Calculated properties

Compound; Symmetry; System; Method; Remark; Result; observed
Cr2NCl(11-20); No. 156; 4.7-Å-thick slab; PBE; doubtful; ionization energy 4.54 eV; -
ordered In0.5Al0.5N(100); No. 33; 11.4-Å-thick slab; PBEsol; -; electron affinity 4.35 eV; -
marcasite-type ruthenium ditelluride(100); No. 58; 10.7-Å-thick slab; rev-vdW-DF2; -; work function 4.05 eV; -
HfAsI; No. 156; -1% biaxial strain in the (0001) plane, indexed on the ordered cell; HSE06; -; "computed widest gap near the Fermi level 1.837 eV; computed gap between filled and empty levels 1.837 eV"; -
ferroelectric sodium nitrite(010); -; 10.8-Å-thick slab; PBEsol; -; computed band gap 2.02 eV; bulk NaNO2 (Imm2): optical gap = 3.14 eV (293 K)
AlFeMo(100); No. 107; 4.2-Å-thick slab; PBE; doubtful; work function 3.72 eV; -
ordered W0.5Mo0.5S1.75Se0.25; No. 6; neutral antisite sulfur on the molybdenum sublattice (next to 6 S), simulation box of 24 atoms; PBE+D3(BJ); -; "computed widest gap near the Fermi level 0.339 eV; computed gap between filled and empty levels 0.026 eV"; -
MgTiO3 (magnesium titanate); -; two-dimensional (2D) nanosheet; r2SCAN; -; "lattice constant a 5.150 Å; height between the outermost atoms 3.028 Å"; -
ordered Mg0.5Zn0.5O; No. 156; phosphorus incorporated on the oxygen sublattice (next to 3 Mg and 1 Zn), 1 in every 18 substituted; mBJ; -; "net spin moment of the cell 1 μB; largest spin moment on one atom 0.420 μB"; -
ScGe2SbTe5; P3m1; neutral Sb vacancy, 36-atom cell; HSE06; doubtful: the moment doesn't fit the electron count, so bands are partly filled on this k-mesh; "computed widest gap near the Fermi level 0.641 eV; computed gap between filled and empty levels 0.000 eV; net spin moment of the cell 2.497 μB; largest spin moment on one atom 0.195 μB"; -
LuY2LaO6; No. 156; neutral lutetium self-interstitial, simulation box of 30 atoms; PBE; -; "computed widest gap near the Fermi level 2.976 eV; computed gap between filled and empty levels 0.000 eV"; -
In2GaP2As; No. 8; -; MACE-MPA-0 (machine-learned potential); -; "shear modulus (Hill average) 28.87 GPa; Young's modulus (Hill average) 75.32 GPa; highest zone-centre vibration of the computed cell 329.5 cm⁻¹; Poisson's ratio (Hill average) 0.304; Vickers hardness (empirical estimate) 4.359 GPa; longitudinal speed of sound in a polycrystal 4.666 km/s"; -
LaYAl2O6; R32; neutral Y-on-La antisite, 40-atom cell, from the pure elements; PBE; doubtful: it includes the strain energy of another functional's geometry; defect formation energy -0.12 eV; -
Sn2W(0001); No. 180; 7.5-Å-thick slab; r2SCAN; -; "mean distance to the nearest neighbour 2.800 Å; distance between the film's outermost nuclei 5.281 Å; shortest distance between two atoms 2.686 Å"; -
HfZrO4; Pc; (010) surface, 15.1 Å film; PBE; -; ionization energy 7.04 eV; -
ordered Hf0.5Zr0.5N(10-10); No. 166; 3.7-Å-thick slab; CHGNet 0.3.0 (machine-learned potential); -; surface energy 1.39 J/m2; -
TaNI; P3m1; -; PBE+D3(BJ); -; "lattice constant a 3.315 Å; lattice constant c 23.92 Å; density 9.393 g/cm³; mean distance to the nearest neighbour 2.356 Å; mean spacing of the layers 11.96 Å"; -
ZnSnSe2; No. 160; bromine incorporated on the selenium sublattice (next to 3 Sn), 1 in every 14 substituted; MACE-MPA-0 (machine-learned potential); doubtful: it includes the strain energy of another functional's geometry; substitution energy 0.06 eV; -
Ta2Nb3C5; R-3m; Bi substituting for Ta, 1 in 8; PBE; -; substitution energy 7.42 eV; -
ordered Sn0.75Si0.25; No. 115; -; PBEsol; -; "density 6.616 g/cm³; mean distance to the nearest neighbour 2.876 Å; lattice constant a 5.591 Å; lattice constant c 3.085 Å; mean distance from Sn to its 6 nearest neighbours 2.985 Å; mean distance from Si to its 6 nearest neighbours 2.922 Å"; -
NbSeTe; No. 186; two-dimensional (2D) nanosheet, 5L; rev-vdW-DF2; -; cleavage energy 0.42 J/m2; -
LiBr; I4/mmm; neutral H interstitial, under +2% of biaxial strain in the (001) plane, 32-atom cell, Br-rich; LDA; doubtful: it includes the strain energy of another functional's geometry; defect formation energy 2.25 eV; -
ErCu2Y; No. 225; zinc incorporated on the copper sublattice, 1 in every 16 substituted; PBEsol; doubtful; "lattice constant a 6.836 Å; mean distance from the doped site to its 8 nearest neighbours 2.993 Å; change in volume per atom 0.495 %"; -
LiCrSSe; R3m; (11-20) surface, 7.2 Å film; vdW-DF-cx; -; surface energy 1.09 J/m2; -
α-tin monoxide; -; -; optB88-vdW; -; volume 19.7 Å³/atom; volume = 18.13 Å³/atom (296 K, diffraction)
ordered Ge0.75Si0.25; No. 44; -; r2SCAN; -; computed smallest direct gap 0.417 eV; -
Ga2InAs3; No. 156; neutral interstitial copper atom, 24-atom supercell, referenced to the pure elements; PBE; doubtful; defect formation energy 1.36 eV; -
WMoSeTe3; P3m1; neutral Mo vacancy, 24-atom cell; rev-vdW-DF2; -; "mean outward shift of the defect site's first shell of neighbours -0.051 Å; largest shift of a host atom 0.129 Å"; -
GeSi5; I-4m2; (100) surface, 7.7 Å film, hydrogen-capped; PBE; -; ionization energy 4.62 eV; -
NiFe2; -; (10-10) slab, ~10 Å slab cut parallel to {211} of the cubic parent structure, with Ru occupying the outermost Fe sites; PBE; -; "mean distance to the nearest neighbour 2.442 Å; height between the outermost atoms 9.118 Å; distance from a replaced site to the nearest atom of the rest of the film 2.451 Å"; -
ordered Rb0.5Na0.5LiO(100); No. 31; 5.2-Å-thick slab; PBEsol; -; surface energy 0.42 J/m2; -
ReW3(0001); No. 166; 3.6-Å-thick slab; PET-OMat-S (machine-learned potential); -; surface energy 3.17 J/m2; -